Simulation summary

We ran HSE06@PBE on H₂KLiO₂ [Amm2, orthorhombic] (at 6 GPa) and found that its computed direct gap Eg,dir is 5.282 eV.
When a freestanding sheet of MoO₃ (molybdenum oxide) (+2% biaxial strain in its plane) is calculated with DFT (PBEsol) (remark: doubtful), the maximum first-shell bond length around molybdenum is 2.196 angstrom.
When V [Im-3m] (at 5 GPa) is calculated with DFT (PBE), the V/N is 13.1 Å3/atom. Experimentally, V (Im-3m) at ambient pressure has a volume of 13.88 Å³/atom (diffraction).
We ran DFT (PBE) on Al₃As₃Ga₂N₂ [Cm, monoclinic] and found that its V/N is 17.5 Å3/atom.
When TiNbVN₃ (titanium niobium vanadium nitride) [P6̄m2, hexagonal] (P-6m2 order with 0% unlike pairs) is calculated with DFT (PBEsol) (remark: doubtful: it includes the strain energy of another functional's geometry), the energy per atom referenced to the P3m1 atomic arrangement is 8.753 meV atom⁻¹.
We ran DFT (PBEsol) on BLiO₂ [P2₁/c, monoclinic] (-2.25% uniaxial strain along [001]) and found that its conduction-band effective mass is 0.62 m_0.
We ran PBE+D3(BJ) on Ga₂SeTe [P3m1, trigonal] (-0.8% biaxial strain in the (0001) plane) and found that its strain energy is 1.263 meV atom⁻¹ and its half-trace of the in-plane stress tensor (compression negative) is -0.812 GPa.
When Si3Ge2Sn [P3m1] (-2% uniaxial strain along [1-100]) is calculated with PW91, the average DOS within approximately ±0.2 eV of the Fermi level is 0.074 states/eV per atom.
When MnNi₂Ge₂ (manganese nickel germanide) [Cmcm, orthorhombic] is calculated with DFT (PBE) (remark: doubtful), the V/N is 13.8 Å3/atom.
We ran DFT (PBEsol) on ILaS₄Sc₂ [P4/mmm, tetragonal] (-2% uniaxial strain along [100]) and found that its V/N is 29.6 Å3/atom.
We ran DFT (PBEsol) on orthorhombic CaCl₂ [Pnnm, orthorhombic] (+2% biaxial strain in the (100) plane) and found that its lowest zone-center optical phonon frequency (negative if imaginary) is 44.11 cm-1, its average high-frequency dielectric constant is 2.870 and its directionally averaged long-wavelength refractive index is 1.694. In the lab, unstrained CaCl2 (hydrophilite, Pnnm) shows a refractive index of 1.605 (at 589 nm).
When beta-AlLiO₂ is calculated with DFT-LDA (remark: doubtful: it includes the strain energy of another functional's geometry), the formation energy from the elements is -2.99 eV/atom. In the lab, AlLiO2 (P41212) shows a formation enthalpy of -1190 kJ/mol (298 K, Kubaschewski's thermochemical tables).
When rock-salt NNb is calculated with r2SCAN meta-GGA (remark: doubtful), the average DOS within approximately ±0.2 eV of the Fermi level is 0.435 states/eV per atom.
We ran r2SCAN meta-GGA on Ba2SrSn3O9 [P4/mmm] (remark: doubtful) and found that its hole eff. mass (directional harmonic avg.) is 1.312 m_0.
When Ge₂Sb₄Se₃Te₅ [R3m, rhombohedral] (+1.5% biaxial strain in the (0001) plane) is calculated with rev-vdW-DF2, the out-of-plane strain ε⊥ for the (0001) orientation is -1.636 %.
We ran DFT (PBE) on NbP (niobium phosphide) [I4₁md, tetragonal] (+2.25% biaxial strain in the (001) plane) and found that its strain energy is 16.56 meV atom⁻¹ and its half-trace of the in-plane stress tensor (compression negative) is 7.492 GPa.